{"formula": "rhombohedral intermetallic IrAl", "sg": "R-3m, no. 166", "xc": "PBE", "volume per atom [A^3/atom]": 13.7}
{"formula": "Hf2Ti3MoN6", "sg": "Cm", "xc": "PBEsol", "volume per atom [A^3/atom]": 10.1}
{"formula": "HfZrSe4", "sg": "C2/m", "xc": "PET-OMAD-S+D3(BJ) (machine-learned potential)", "volume per atom [A^3/atom]": 22.6}
{"formula": "NiPt2Fe3", "sg": "C2/m", "xc": "PET-OMat-S (machine-learned potential)", "volume per atom [A^3/atom]": 13.2}
{"formula": "hexagonal intermetallic MgAl7", "sg": "P-6m2, no. 187", "xc": "PBE", "volume per atom [A^3/atom]": 17.3}
{"formula": "wurtzite CuCl", "sg": "P63mc, no. 186", "xc": "SevenNet-l3i5 (machine-learned potential)", "volume per atom [A^3/atom]": 19.7, "measured": "volume = 21.25 Å³/atom (diffraction)"}
{"formula": "GaAl", "sg": "R-3m", "xc": "PBEsol", "volume per atom [A^3/atom]": 16.7}
{"formula": "TaNbAs3P", "sg": "Cm", "xc": "PBE", "volume per atom [A^3/atom]": 17.8}
{"formula": "Ni2Ga3", "sg": "P-3m1", "xc": "SevenNet-0 (machine-learned potential)", "volume per atom [A^3/atom]": 14.1, "measured": "volume = 13.89 Å³/atom (diffraction)"}
{"formula": "monoclinic SnHfGe2Si4O16", "sg": "C2, no. 5", "xc": "SevenNet-0 (machine-learned potential)", "volume per atom [A^3/atom]": 17.1}
{"formula": "hexagonal ZrN (zirconium nitride)", "sg": "P63/mmc, no. 194", "xc": "PET-OMAD-S (machine-learned potential)", "volume per atom [A^3/atom]": 12.3, "measured": "ZrN (Fm-3m): volume = 11.99 Å³/atom (diffraction)"}
{"formula": "trigonal PtTiSe2Te2", "sg": "P3m1, no. 156", "xc": "PBE+D3(BJ)", "volume per atom [A^3/atom]": 22.9}
{"formula": "tetragonal ordered Ba0.5Sr0.5Hf0.5Zr0.5O3", "sg": "P4/nmm, no. 129", "xc": "MACE-MPA-0+D3(BJ) (machine-learned potential)", "volume per atom [A^3/atom]": 14.6}
{"formula": "low quartz (SiO2)", "xc": "MACE-MPA-0 (machine-learned potential)", "volume per atom [A^3/atom]": 13.4, "measured": "volume = 12.56 Å³/atom (diffraction)"}
{"formula": "monoclinic ordered PtSi0.75Ge0.25", "sg": "Pm, no. 6", "xc": "PET-OMat-S (machine-learned potential)", "volume per atom [A^3/atom]": 15.7}
{"formula": "tetragonal SrCu2Sb2 (strontium copper antimonide)", "sg": "P4/nmm, no. 129", "xc": "SevenNet-0 (machine-learned potential)", "volume per atom [A^3/atom]": 22.7}
{"formula": "monoclinic Cs2H4AsPO8", "sg": "Pm, no. 6", "xc": "MACE-MPA-0 (machine-learned potential)", "volume per atom [A^3/atom]": 16.0}
{"formula": "orthorhombic intermetallic Fe3Co2Ni", "sg": "Cmmm, no. 65", "xc": "MACE-MPA-0 (machine-learned potential)", "remark": "doubtful: it relaxed to a cell whose proportions differ from the given one's by over 8%", "volume per atom [A^3/atom]": 11.7}
{"formula": "cubic Pb2FeTaO6 (lead iron tantalum oxide)", "sg": "Fm-3m, no. 225", "xc": "MACE-MPA-0 (machine-learned potential)", "remark": "not the ground state", "volume per atom [A^3/atom]": 13.3}
{"formula": "monoclinic ordered NiGe0.5Si0.5", "sg": "P21, no. 4", "xc": "PET-OMat-S (machine-learned potential)", "volume per atom [A^3/atom]": 12.3}
{"formula": "tetragonal CdZn2Te3 (cadmium zinc telluride)", "sg": "I-4m2, no. 119", "xc": "MACE-MPA-0 (machine-learned potential)", "volume per atom [A^3/atom]": 32.0}
{"formula": "monoclinic ordered Sn0.375Si0.375Ge0.25", "sg": "Cm, no. 8", "xc": "r²SCAN", "volume per atom [A^3/atom]": 26.0}
{"formula": "monoclinic ordered Hg0.75Mg0.25S0.75Se0.25", "sg": "Pm, no. 6", "xc": "r²SCAN", "volume per atom [A^3/atom]": 26.1}
{"formula": "cubic intermetallic Li2AuSn", "sg": "F-43m, no. 216", "xc": "PBEsol", "volume per atom [A^3/atom]": 16.7, "measured": "volume = 16.68 Å³/atom (diffraction)"}
{"formula": "monoclinic SnPBr", "sg": "Cm, no. 8", "xc": "PBEsol", "volume per atom [A^3/atom]": 27.6}
{"formula": "SnO2", "sg": "P6222", "xc": "rigid-ion Morse (force field)", "volume per atom [A^3/atom]": 24.0, "measured": "SnO2 (P42/mnm): volume = 11.97 Å³/atom (diffraction)"}
{"formula": "monoclinic LuTaO4 (lutetium tantalum oxide)", "sg": "Pc, no. 7", "xc": "r²SCAN", "volume per atom [A^3/atom]": 12.1, "measured": "LuTaO4 (P2/c): volume = 11.92 Å³/atom (diffraction)"}
{"formula": "orthorhombic ordered Ge0.5Si0.5O2", "sg": "Pmn21, no. 31", "xc": "SevenNet-l3i5 (machine-learned potential)", "volume per atom [A^3/atom]": 8.8}
{"formula": "rhombohedral BiSbTe3", "sg": "R3m, no. 160", "xc": "PBE+D3(BJ)", "volume per atom [A^3/atom]": 32.5}
{"formula": "CdZnSnO4", "sg": "Pmc21", "xc": "PBE", "volume per atom [A^3/atom]": 13.3}
{"formula": "trigonal ordered Mg0.5Zn0.5Se", "sg": "P3m1, no. 156", "xc": "r²SCAN", "volume per atom [A^3/atom]": 24.5}
{"formula": "AgTeSe2", "sg": "I4/mmm", "xc": "PBEsol", "volume per atom [A^3/atom]": 23.3}